Simulation summary

Calculations on C15 RbBi₂ (with the lattice vectors of KBi₂) with DFT (LDA) (remark: doubtful) yield a density of states within about 0.2 eV of the Fermi energy of 0.639 states/eV per atom. With DFT-PBE, we obtain for a two-dimensional (2D) nanosheet of Cr₂PbGeI₂ (remark: doubtful) a density of states within about 0.2 eV of the Fermi energy of 0.408 states/eV per atom and a spin polarisation near the Fermi level of 67.74 %. With DFT-PBEsol, we obtain for epsilon-ZrH2 [I4/mmm] a density of states within about 0.2 eV of the Fermi energy of 0.217 states/eV per atom, a mean Fermi velocity ⟨v_F⟩ of 4.172 10⁵ m/s, an orientationally averaged unscreened plasma frequency of 3.619 eV, a ħω_p,ab of 3.555 eV, a c-axis unscreened plasma energy of 3.745 eV and a direction-averaged resistivity scaling figure of merit (ρ_0λ) of 19.54 10⁻¹⁶ Ω m². Calculations on tetragonal TaCo₂Ag [P4/mmm] with DFT-PBE (remark: doubtful) yield a density of states within about 0.2 eV of the Fermi energy of 0.167 states/eV per atom. Calculations on a two-dimensional (2D) nanosheet of NiSBr with rev-vdW-DF2 yield a density of states within about 0.2 eV of the Fermi energy of 0.661 states/eV per atom. Calculations on TiTaCSi [R3m] with DFT-PBE yield a density of states within about 0.2 eV of the Fermi energy of 0.602 states/eV per atom and a mean Fermi velocity ⟨v_F⟩ of 4.292 10⁵ m/s. With DFT-PBEsol, we obtain for hexagonal HfB₂ [P6/mmm] (with the lattice vectors of AlB₂) a density of states within about 0.2 eV of the Fermi energy of 0.088 states/eV per atom, a G_H of 360.6 GPa, a Young's modulus E in the Hill approximation of 851.4 GPa, a C11 of 915.0 GPa, a C12 of 153.4 GPa and a C13 of 279.8 GPa. When unstrained HfB2 (P6/mmm) is measured, the shear modulus is 228 GPa and the Young's modulus is 500 GPa (polycrystal). Calculations on tetragonal AlIn [P4/mmm] (+4.5% uniaxial deformation along [001]) with DFT (LDA) yield a density of states within about 0.2 eV of the Fermi energy of 0.444 states/eV per atom and a uniaxial tensile stress (negative in compression) of 1.784 GPa. With DFT (LDA), we obtain for orthorhombic W₂Re [Fmmm] (under biaxial strain of +1% in the (001) plane) a density of states within about 0.2 eV of the Fermi energy of 0.784 states/eV per atom and a mean Fermi velocity ⟨v_F⟩ of 6.623 10⁵ m/s. Calculations on rhombohedral GeSi₃C₆ [R3m] with WC (remark: doubtful) yield a density of states within about 0.2 eV of the Fermi energy of 0.169 states/eV per atom. Calculations on Ag3Sb [Pmm2] with DFT (LDA) yield a density of states within about 0.2 eV of the Fermi energy of 0.302 states/eV per atom and a mean Fermi velocity ⟨v_F⟩ of 9.227 10⁵ m/s. With DFT-PBEsol, we obtain for rhombohedral WZr₄C₅ [R3̄m] (with the lattice vectors of WTi₄C₅) a density of states within about 0.2 eV of the Fermi energy of 0.267 states/eV per atom. With DFT (LDA), we obtain for trigonal TaSn₂S₃Se₃ [P3m1] (1 GPa) a density of states within about 0.2 eV of the Fermi energy of 0.227 states/eV per atom. Calculations on orthorhombic AuIn₂Sb₂ [Aea2] with DFT-r2SCAN (remark: doubtful) yield a density of states within about 0.2 eV of the Fermi energy of 0.412 states/eV per atom. Calculations on orthorhombic TaRuRhCo [Pmmm] (+3% uniaxial deformation along [010]) with DFT-PBE yield a density of states within about 0.2 eV of the Fermi energy of 0.916 states/eV per atom, a mean Fermi velocity ⟨v_F⟩ of 3.741 10⁵ m/s, an E_strained − E_unstrained of 9.026 meV/atom and a uniaxial tensile stress (negative in compression) of 6.889 GPa. Calculations on trigonal HfTiSe₂Te₂ [P3m1] with r2SCAN+rVV10 yield a density of states within about 0.2 eV of the Fermi energy of 0.271 states/eV per atom.